Simulation summary

Formula; Symmetry; System; Theory; Remark; Result; observed
Pt3Se8V; P2/m, no. 10; -; DFT (LDA); doubtful: it includes the strain energy of another functional's geometry; formation energy -0.42 eV/atom; -
GaAlB2N4; Cm; -; MACE-MPA-0 (machine-learned potential); -; formation energy -0.76 eV/atom; -
Ge2HfO8Si; Pmmm, no. 47; +1.5% strain along the [001] axis, no transverse cell relaxation; HSE06@PBE; -; calculated bandgap 3.42 eV; -
MoS4Se2W2; -; two-dimensional crystal; DFT-r2SCAN; -; calculated lowest direct bandgap 1.901 eV; -
HfZrCN; P3m1; -; DFT (LDA); -; formation energy -1.02 eV/atom; -
Al2CoRu; P4/mmm, no. 123; sheared by +2.25% between the [110] and [001] axes; DFT-PBEsol; without LO-TO splitting; highest-frequency Γ mode without LO–TO splitting 388 cm^-1; -
yttrium orthoaluminate (YAlO3); R-3c, no. 167; -; DFT-r2SCAN; -; energy relative to the Pnma phase 25.92 meV atom⁻¹; -
Au4BeSe6; R-3m, no. 166; -; MACE-MPA-0 (machine-learned potential); -; lowest zone-centre optic mode frequency (negative when imaginary) -98.07 cm^-1; -
AlGa3N6Sc2; P3m1, no. 156; uniaxially strained by -1% along [0001]; DFT-PBEsol; -; average lateral strain 0.172 %; -
MoReSn2Se8; P3m1; on the lattice of MoReSn2S8; rev-vdW-DF2; -; "mean nearest-neighbour distance 2.618 Å; Se-site bond length averaged over the 3 nearest neighbours 2.623 Å"; -
AgCo2Pd; P-6m2, no. 187; uniaxially strained by -0.8% along [1-100]; DFT-PBE; -; "unit-cell edge length a 2.686 Å; lattice parameter c 26.57 Å; calculated density 9.905 g/cm³; mean nearest-neighbour distance 2.654 Å; shortest Pd–neighbor distance in the first coordination shell 2.626 Å; maximum first-shell Pd–neighbour separation r_max 2.710 Å"; -
Au2CsI3; Cmcm, no. 63; -; HSE06@PBE; -; calculated bandgap 2.37 eV; -
B3InN4; P-43m, no. 215; -; DFT-PBE; -; static ε_r 14.4; -
Zn3SSe2; P-3m1; -; DFT-PBEsol; -; formation energy -0.44 eV/atom; -
BiCl2Cu3P2; Fmm2, no. 42; at p = 3 GPa; PET-OMAD-S (machine-learned potential); -; volume per atom 18.7 Å^3/atom; -
ordered HgS0.5Te0.5; P4/mmm, no. 123; -; DFT-PBEsol; -; "DOS within ~0.2 eV of E_F 0.505 states/eV per atom; mean Fermi speed 6.473 10⁵ m/s"; -
MoO9W2; Cmmm, no. 65; -; DFT-PBE; -; formation energy -2.05 eV/atom; -
AlInMgO4; R3m, no. 160; -; MACE-MPA-0 (machine-learned potential); -; lowest zone-centre optic mode frequency (negative when imaginary) 118.9 cm^-1; -
TiNb2TaC4; P2/m; +1.2% uniaxial strain along [010]; r²SCAN+rVV10; -; volume per atom 11.0 Å^3/atom; -
gold (Au); Fm-3m, no. 225; -; EAM (force field); -; volume per atom 16.9 Å^3/atom; volume 16.96 Å³/atom (diffraction)
OPb3Sn; Pm-3m, no. 221; -; WC; -; formation energy -0.38 eV/atom; -
ordered SrHf0.5Zr0.5O3; I4/m, no. 87; -; DFT-PBEsol; doubtful; m_h* (harmonic average over directions) 2.432 mₑ; -
Ge2S5Sc2; -; two-dimensional crystal; DFT-PBEsol; -; CBM depth below vacuum 5.09 eV; -
BInP2; P-4m2, no. 115; biaxial ε_∥ = +2%, (001) plane; SevenNet-0 (machine-learned potential); -; volume per atom 17.9 Å^3/atom; -
ordered Sn0.5Ge0.5Se0.5Te0.5; Pmm2, no. 25; biaxial ε_∥ = +1.5%, (001) plane; PET-MAD-S 1.6 (machine-learned potential); -; lowest zone-centre optic mode frequency (negative when imaginary) -52.91 cm^-1; -
TaHf3Si3Ge; Pm; -; DFT-PBEsol; doubtful: the cells may differ in a second way, such as a distortion that only some of them made, so their differences needn't come from the stated change; DOS within ~0.2 eV of E_F 0.388 states/eV per atom; -
AgLiO6Ta2; Cmmm, no. 65; at p = 3 GPa; RPBE; -; CBM effective mass 0.42 mₑ; -
AlBaHSi; P3m1, no. 156; biaxial ε_∥ = -1.6%, (0001) plane; PET-MAD-S 1.6 (machine-learned potential); -; volume per atom 20.8 Å^3/atom; -
Mo2ReS8V; P-6m2, no. 187; biaxial ε_∥ = -1%, (0001) plane; PBE+D3(BJ); -; "spin polarization ratio near the Fermi energy -5.46 %; E(ε) − E(0) 1.805 meV atom⁻¹; direction-averaged in-plane stress σ_ip (positive for tension) -1.692 GPa"; -
PtSSe3Sn; -; two-dimensional crystal; DFT-r2SCAN; doubtful; CBM depth below vacuum 4.69 eV; -
B1 zinc(II) oxide; -; biaxial ε_∥ = -1%, (110) plane; DFT-PBEsol; -; calculated lowest direct bandgap 2.307 eV; unstrained ZnO (P63mc): band gap 3.44 eV
Ag6InSn; Pmm2, no. 25; biaxial ε_∥ = +1%, (100) plane; DFT-r2SCAN; -; volume per atom 19.4 Å^3/atom; -